Computed values

Pd2Au2Sn (space group I4/mmm) was studied in GGA-PBEsol, where its bulk modulus K equals 161 GPa.

Within r²SCAN, monoclinic CsRbK2Au2Sb2 (space group Pm) is found to have a calculated band gap Eg of 1.3 eV.

Within r²SCAN, FeGeO3 (space group Pmma) is found to have a magnetic moment of 0.8 μ_B/atom.

hexagonal V4AgCuC2 (space group P-6m2) was studied in GGA-PBEsol, where its resistivity ρ at 300 K equals 30 μΩ cm.

MgS (space group P42/mnm) (-1% biaxial strain in the (110) plane) was studied in GGA-PBEsol, where its lowest optical-branch frequency at the BZ center (negative for an imaginary mode) equals 35.93 cm-1, its κl,avg (300 K) equals 12.94 W/m-K, its lattice contribution to the thermal conductivity normal to the c axis at 300 K equals 11.77 W/m-K, its c-axis lattice thermal conductivity at 300 K equals 15.28 W/m-K and its average κL at 300 K (isotopically pure) equals 13.24 W/m-K.

tetragonal SrNiZnAl2 (space group I4mm) (using the SrPtZnAl2 cell parameters) was studied in PBEsol+DMFT, where its largest long-lived d-shell local moment in the paramagnetic state equals 0.056 Bohr magnetons, its largest unscreened (instantaneous) d-shell local moment equals 0.928 Bohr magnetons and its ratio of the quasiparticle effective mass to the band mass equals 1.093.

Within r²SCAN, tetragonal HfTiZnGa (space group I-4m2) is found to have a volume per atom of 17 Å3/atom.

Within MACE-MPA-0 (machine-learned potential), triclinic Sc2InAuO6 (space group P-1) is found to have a volume per atom of 12 Å3/atom.

Within HSE06, tetragonal V2Co (space group I4/mcm) (using the Ta2Co cell parameters) (remark: without LO-TO splitting) is found to have a highest phonon wavenumber at q = 0 (without LO–TO splitting) of 254 cm-1.

Within HISS+SOC, trigonal LaYCN2O2 (space group P3m1) (under 5 GPa pressure) is found to have a calculated band gap Eg of 5.7 eV.

cubic ScZrMo4 (space group F-43m) was studied in GGA-PBEsol, where its ħω_p (directional average) equals 4.970 eV, its orientationally averaged ρλ figure of merit equals 10.39 10⁻¹⁶ Ω m², its Voigt-Reuss-Hill Poisson ratio ν_VRH equals 0.351, its longitudinal sound velocity vl (polycrystalline) equals 5.765 km s⁻¹, its transverse elastic wave velocity in the polycrystal equals 2.760 km s⁻¹ and its Debye temperature from elastic wave velocities equals 354.6 K.

Within r²SCAN, NaAgMgSiTe4 (space group I-4) is found to have an E_form of -0.5 eV/atom.

Within GGA-PBEsol, rhombohedral CdZn6S7 (space group R3m) is found to have a volume per atom of 20 Å3/atom.

rhombohedral Hf2V3Rh (space group R-3m) was studied in r²SCAN, where its resistivity ρ at 300 K equals 24 μΩ cm.

monoclinic MgGa2Se2Te2 (space group C2) was studied in LDA, where its calculated band gap Eg equals 1.4 eV.

Within AM05, Ge3Si (space group P3m1) (+1% biaxial strain in the (0001) plane) is found to have a volume per atom of 23 Å3/atom.

Within HSE06, TeO2 (space group Ima2) (remark: doubtful: it includes the strain energy of another functional's geometry) is found to have an E_form of -0.9 eV/atom. In the lab, TeO2 (P41212) shows a formation enthalpy of -323.42 kJ/mol (298 K).

cubic Pd3In (space group Pm-3m) (under uniaxial strain of +1.6% in the [110] direction) was studied in SevenNet-0 (machine-learned potential), where its volume per atom equals 17 Å3/atom.

tetragonal Ag4RhCu (space group I422) (using the Mg4RhCu cell parameters) was studied in GGA-PBEsol, where its calculated band gap Eg equals 0.0 eV.

tetragonal Sr3STe2 (space group I4/mmm) was studied in r²SCAN (remark: doubtful), where its effective mass of electrons equals 0.37 m₀.

Within LDA, D022 vanadium trialuminide (biaxial ε∥ = -0.5%, (110) plane) is found to have a volume per atom of 14 Å3/atom.

rutile germanium(IV) oxide (space group P4_2/mnm) was studied in GGA-PBEsol, where its volume per atom equals 9 Å3/atom. When it is measured, the volume is 9.26 Å³/atom (diffraction).

Within GGA-PBEsol, tetragonal AgCuZnSnTe4 (space group I-4) (remark: without LO-TO splitting) is found to have a highest phonon wavenumber at q = 0 (without LO–TO splitting) of 188 cm-1.

trigonal In4P2AsSb (space group P3m1) was studied in r²SCAN, where its lowest optical-branch frequency at the BZ center (negative for an imaginary mode) equals 32.00 cm-1.